{"compound": "Sn3SSe5", "space_group": "Cm", "system": "on the lattice of Pt3SSe5", "method": "vdW-DF-C09", "theoretical band-gap energy [eV]": 0.00, "experiment": "unstrained Sn3SSe5 (alloy, P-3m1): optical gap = 1.41 eV (300 K, piezoreflectance)"}
{"compound": "CsNaMnCl4Br2", "space_group": "I-4m2, tetragonal", "method": "PET-OMat-S (machine-learned potential)", "remark": "without LO-TO splitting", "highest Γ-point phonon frequency [1/cm]": 328}
{"compound": "FePdCu2", "space_group": "I-4m2", "system": "spins up-up-down", "method": "GGA-PBEsol", "mean nearest-neighbor separation [angstrom]": 2.585}
{"compound": "α-manganese sulfate", "system": "+4.5% shear strain between [010] and [100]", "method": "GGA-PBEsol", "reciprocal of the direction-averaged inverse hole effective mass [m₀]": 1.251, "largest atomic spin magnetic moment [μ_B]": 4.520, "strain energy Es [meV atom⁻¹]": 2.270, "tangential stress [GPa]": 1.348, "experiment": "unstrained MnSO4 (orthorhombic, Cmcm): ordered moment = 4.8 μB (for Mn, 4.2 K)"}
{"compound": "SnGeSSe", "space_group": "Pm, monoclinic", "system": "+0.75% shear strain between [100] and [001]", "method": "HSE", "theoretical band-gap energy [eV]": 0.69}
{"compound": "MnSn2TaO8", "space_group": "Cmm2, orthorhombic", "method": "HSE", "net spin moment [μB/atom]": 0.33}
{"compound": "RuBi2O6", "space_group": "C2/m, monoclinic", "system": "+0.8% biaxial strain in the (100) plane", "method": "SevenNet-0 (machine-learned potential)", "V/N [Å^3/atom]": 14.0}
{"compound": "Mg2GeTe4", "space_group": "I-42m, tetragonal", "method": "GGA-PBEsol", "stiffness matrix element C33 [GPa]": 24.11, "stiffness matrix element C44 [GPa]": 14.22, "isotropic Poisson ratio (VRH)": 0.342, "aggregate compressional wave velocity VP [km s⁻¹]": 2.726, "transverse acoustic velocity vT in polycrystalline form [km s⁻¹]": 1.336, "Debye temperature from elastic wave velocities [K]": 137.9}
{"compound": "CoNi4Al5", "space_group": "P3m1, trigonal", "system": "at 2 GPa", "method": "SOGGA", "theoretical band-gap energy [eV]": 0.00}
{"compound": "YLuTi2O6", "space_group": "P-3m1, trigonal", "system": "on the lattice of YLuAl2O6", "method": "r²SCAN", "optical reflectivity at a wavelength of 589 nm [%]": 29.35, "589 nm refractive index": 1.159, "k (589 nm)": 1.378, "193 nm refractive index": 2.262, "k (193 nm)": 0.779}
{"compound": "Cd5Zn2Se7", "space_group": "R3m, rhombohedral", "system": "+1.5% biaxial strain in the (0001) plane", "method": "Stillinger-Weber (force field)", "V/N [Å^3/atom]": 26.7}
{"compound": "MnOs4Co2Pd", "space_group": "I4/mmm, tetragonal", "method": "PBEsol+DMFT", "maximum long-time d-shell magnetic moment in the paramagnetic phase [μ_B]": 2.487, "largest instantaneous d-electron local moment [μ_B]": 2.925}
{"compound": "TiZrSnS6", "space_group": "R3", "method": "rev-vdW-DF2", "remark": "doubtful: the gap is so narrow that the bands may be inverted", "electron effective mass [m₀]": 0.79}
{"compound": "MnTe2 (manganese ditelluride)", "space_group": "P63mc, hexagonal", "method": "MS-B86bl", "net spin moment [μB/atom]": 1.04}
{"compound": "Ca2Co3As4", "space_group": "P4mm, tetragonal", "method": "LAK", "remark": "doubtful: it includes the strain energy of another functional's geometry", "E_f [eV atom⁻¹]": -0.44}
{"compound": "211 MAX phase Nb2AlC", "system": "+2.4% shear strain between [1-100] and [11-20]", "method": "r²SCAN", "mean nearest-neighbor separation [angstrom]": 2.346, "shortest bond length from C to its first coordination sphere [angstrom]": 2.174, "maximum distance from C to its first-shell neighbors [angstrom]": 2.195}